First-principles data

We ran r2SCAN on Al3In2N3P2 [R3m, No. 160] and found that its lowest optical phonon frequency at Γ (imaginary shown as negative) is 50.12 cm^-1.
We ran HSE06+D3(BJ) on ZrY2N2 [R-3m, No. 166] and found that its computed energy band gap is 0.00 eV.
When RhPt2Sn2 [P-3m1] is calculated with LDA, the density of states within about 0.2 eV of the Fermi energy is 0.574 states/eV per atom.
When NiTa2 [I4/mmm, No. 139] is calculated with N12, the volume per atom is 15.2 Å³ per atom. When NiTa2 (I4/mcm) is measured, the volume is 15.69 Å³/atom (diffraction).
When AlGa3NAs3 [Pm, No. 6] (+1% (001) biaxial strain, out-of-plane dimension fixed) is calculated with MACE-MPA-0+D3(BJ) (machine-learned potential), the energy relative to the unstrained structure is 2.067 meV atom⁻¹ and the average in-plane stress (tensile positive) is 1.692 GPa.
We ran r2SCAN on cooperite (PtS) and found that its heat of formation is -0.55 eV/atom. When PtS (P42/mmc) is measured, the formation enthalpy is -82.4 kJ/mol (cooperite, 298.15 K).
We ran PBEsol on Sr3CaZn2N3Cl3 [Cm] and found that its ρ is 4.245 g/cm³, its average nearest-neighbour interatomic distance is 2.429 Å, its lattice constant a is 6.235 Å, its b lattice parameter is 10.79 Å, its c is 7.110 Å and its cell angle beta (conventional cell) is 107.8 deg.
When Zr3ON [R32] is calculated with r2SCAN, the heat of formation is -1.96 eV/atom.
We ran N12 on SnHgAg2Te4 [I-42m, No. 121] and found that its heat of formation is -0.13 eV/atom.
When TiS2 [P63mc] (+2.4% biaxial strain in the (0001) plane) is calculated with HSE06+D3(BJ), the volume per atom is 19.0 Å³ per atom. Experimentally, unstrained TiS2 (C2/m) has a volume of 39.12 Å³/atom (diffraction).
We ran PBEsol on RhRuTiGe [F-43m, No. 216] (remark: doubtful: the cell is unstable against strain in DFT) and found that its elastic tensor component C11 is 138.9 GPa, its elastic tensor component C12 is 278.5 GPa and its elastic tensor component C44 is 83.74 GPa.
When K4H2ClBr [P2/m, No. 10] (under 4 GPa pressure) is calculated with PBEsol, the static dielectric constant ε_0 is 5.1.
We ran r2SCAN on NiPtAuTa [I-4m2, No. 119] and found that its ab-plane ρ × λ is 12.22 10⁻¹⁶ Ω m² and its ρλ along the c-axis is 29.91 10⁻¹⁶ Ω m².
When Ge2Sn5Si [Cmm2] (+3% biaxial strain in the (001) plane) is calculated with LDA, the volume per atom is 30.7 Å³ per atom.
When GaTa2 [I4/mmm, No. 139] is calculated with BLYP (remark: doubtful: it includes the strain energy of another functional's geometry), the heat of formation is 0.00 eV/atom.
When Ni2CoPt6Zn3 [C2/m, No. 12] (lattice fixed to that of Mg3Pt6CoNi2) is calculated with PBEsol+SOC, the computed energy band gap is 0.00 eV.
We ran LDA on SnTiGe2Te2 [P4mm] (+2.4% uniaxial strain along [001], other dimensions held) and found that its lowest optical phonon frequency at Γ (imaginary shown as negative) is 27.82 cm^-1.
We ran r2SCAN on ZnLi2Si [F-43m, No. 216] and found that its computed energy band gap is 0.49 eV.
When CdBa2O3 [Immm, No. 71] is calculated with r2SCAN, the heat of formation is -2.22 eV/atom.
We ran PBEsol on CrYF6 [R-3, No. 148] ((0001) biaxial strain, ε = -3%) and found that its maximum site-projected spin moment is 2.492 μB, its energy relative to the unstrained structure is 0.472 meV atom⁻¹ and its average in-plane stress (tensile positive) is -0.208 GPa.
When VNbO5 [P21/m, No. 11] is calculated with r2SCAN+D3(BJ), the heat of formation is -2.60 eV/atom.
When Al2Cd3Se6 [R3, No. 146] is calculated with r2SCAN, the heat of formation is -0.86 eV/atom.
We ran GFN1-xTB (tight binding) on ordered Sn0.25Si0.75 [Pmmn, No. 59] ((010) biaxial strain, ε = -1.5%) and found that its energy relative to the unstrained structure is 4.679 meV atom⁻¹ and its average in-plane stress (tensile positive) is -2.040 GPa.
We ran SevenNet-l3i5 (machine-learned potential) on B2CTe [I-42d, No. 122] (remark: doubtful: it relaxed to a cell whose proportions differ from the given one's by over 8%) and found that its volume per atom is 11.9 Å³ per atom.
We ran LDA on Al2InRe [I4/mmm, No. 139] (lattice fixed to that of MnInAl2) and found that its density of states within about 0.2 eV of the Fermi energy is 0.622 states/eV per atom and its mean carrier speed at the Fermi energy is 3.407 10⁵ m/s.
When KCuInGaTe4 [I-4] is calculated with PBEsol, the heat of formation is -0.31 eV/atom.
When Al2ScYN4 [P2/m, No. 10] ((001) biaxial strain, ε = +3.6%) is calculated with mBEEF, the energy relative to the unstrained structure is 40.31 meV atom⁻¹ and the average in-plane stress (tensile positive) is 16.48 GPa.
When ordered SnS1.75Te0.25 [R3m, No. 160] is calculated with PET-OMat-S (machine-learned potential), the G_H is 23.53 GPa, the VRH Young's modulus is 57.76 GPa, the elastic tensor component C11 is 68.33 GPa, the elastic tensor component C12 is 16.83 GPa, the elastic tensor component C13 is 16.54 GPa and the elastic tensor component C33 is 82.44 GPa.
When Heusler Co2MnSb [Fm-3m] (at 6 GPa) is calculated with r2SCAN, the lowest optical phonon frequency at Γ (imaginary shown as negative) is 211.5 cm^-1.
When Ga2SrS2Se2 [Cccm, No. 66] is calculated with SG4, the volume per atom is 24.5 Å³ per atom.
We ran PBEsol on ordered InP0.5Sb0.5 [Pmn21, No. 31] (remark: without LO-TO splitting) and found that its ω_max(Γ) is 304 cm^-1.
We ran TM on YGaO2Te [P4mm] and found that its volume per atom is 18.1 Å³ per atom.